Calculated properties

We ran r²SCAN+rVV10 on Y₂Ag₂In₃ (C2/m) and found that its E_f is -0.44 eV atom⁻¹.
When Cu₂HgSnS₄ (I4̄2m) (-3% uniaxial strain along [100]) is calculated with DFT (PBEsol), the computed band gap is 0.00 eV. Measurements on unstrained Cu2HgSnS4 (I-42m) find a band gap of 0.83 eV (powder, UV/Vis/NIR diffuse reflectance).
When Cs₅AuO₂Se (P4/mmm) is calculated with DFT (PBEsol), the elastic-constant Debye temperature T_D is 130.3 K.
We ran DFT (PBEsol) on PbGe₄SiN₈ (I4̄) (-1.6% uniaxial strain along [001]) and found that its strain energy per atom is 1.296 meV atom⁻¹ and its uniaxial stress (+ tensile, − compressive) is -1.957 GPa.
When Lu₃PbC (Pm3̄m) is calculated with OFR2, the D(E) averaged from about 0.2 eV below to about 0.2 eV above E_F is 0.426 states/eV per atom.
When HfIr7 (Fm-3m) is calculated with GFN1-xTB (tight binding), the average volume per atom is 16.4 Å³ per atom.
When BaSrW₂O₈ (I4̄) is calculated with DFT (PBEsol), the hole eff. mass (directional harmonic avg.) is 2.561 m_0.
When C₅H₅ClIN (P2₁/m) is calculated with rVV10, the average volume per atom is 13.9 Å³ per atom. Measurements on it find a volume of 14.63 Å³/atom (295 K, diffraction).
When TaMoN (P4/nmm) (+2% uniaxial strain along [001]) is calculated with r2SCAN meta-GGA (remark: doubtful: two programs disagree under PBEsol), the reflectance at 589 nm is 51.40 %, the extinction coefficient κ (λ = 589 nm) is 2.905 and the extinction coefficient κ (λ = 193 nm) is 2.662.
When C₁₈H₁₄O₂Se₂ (P1̄) (-0.75% biaxial strain in the (010) plane) is calculated with HSE06+D3(BJ), the computed lowest direct band-gap energy E_dir is 1.485 eV.
We ran r²SCAN+D3(BJ) on C3H5AuClN (P21/m) (at 2 GPa) (remark: doubtful) and found that its c-axis length is 9.840 Å. Measurements on C3H5AuClN (P21/m) find a = 4.463, b = 6.301, c = 10.063 Å (single crystal, 203 K, single-crystal X-ray diffraction, on the paper's own axes).
When VCr₂AlB₄ (Pmmm) is calculated with SevenNet-l3i5 (machine-learned potential), the lowest zone-centre optic mode frequency (negative when imaginary) is 159.7 cm⁻¹.
When In₃Ga₂N₄As (I4̄m2) is calculated with r²SCAN+D4, the D(E) averaged from about 0.2 eV below to about 0.2 eV above E_F is 0.110 states/eV per atom.
When Nb₄Mo₃Ni₂ (P3̄m1) (-2.25% uniaxial strain along [1-100], other dimensions held) is calculated with HISS, the computed band gap is 0.00 eV.
When Ti₄CoAg₈Al₃ (P4/mmm) (at 8 GPa) is calculated with r2SCAN meta-GGA, the D(E) averaged from about 0.4 eV below to about 0.4 eV above E_F is 0.519 states/eV per atom, the spin polarisation in the vicinity of the Fermi level is 6.89 % and the maximum atom-resolved spin moment is 1.941 μ_B.
When TaReTe₄ (Pmmn) is calculated with TM, the computed lowest direct band-gap energy E_dir is 0.786 eV.
When Co₂CuAl₄ (C2/m) is calculated with HSEsol, the magnetic moment per atom is 0.41 Bohr magnetons per atom.
When RuCu8 (I4/mmm) is calculated with PBEsol+DMFT, the largest lasting magnetic moment of any d shell in the paramagnetic regime is 0.428 μ_B, the largest equal-time local magnetic moment of any d shell is 1.493 μ_B and the m*/m_band is 1.219.
We ran r2SCAN meta-GGA on Ca₃Y (P4/nmm) and found that its computed band gap is 0.00 eV.
When FeB (Pnma) is calculated with DFT (PBEsol), the magnetic moment per atom is 0.55 Bohr magnetons per atom. When FeB (Pnma) is measured, the saturation moment per atom is 0.56 μB (extrapolated to 0 K).
When RuRhNiCo (Cmm2) is calculated with r2SCAN meta-GGA, the magnetic moment per atom is 1.30 Bohr magnetons per atom.
We ran PET-OMat-S (machine-learned potential) on V₂TaC₂ (C2/c) and found that its bulk elastic modulus is 233 GPa.
We ran PBEsol+DMFT on Pt₂FeCo (Imm2) and found that its largest lasting magnetic moment of any d shell in the paramagnetic regime is 2.635 μ_B and its largest equal-time local magnetic moment of any d shell is 2.841 μ_B.
When SnTa₂S₂Se₄ (P3m1) is calculated with optB88-vdW (remark: doubtful: it includes the strain energy of another functional's geometry), the E_f is -0.64 eV atom⁻¹.